K3Fe5(PO4)6 (C2/c): theory against experiment

Volume. Calculations give 14.25 Å³/atom with r2SCAN+U. Measurements give 14.05 Å³/atom (293 K, diffraction).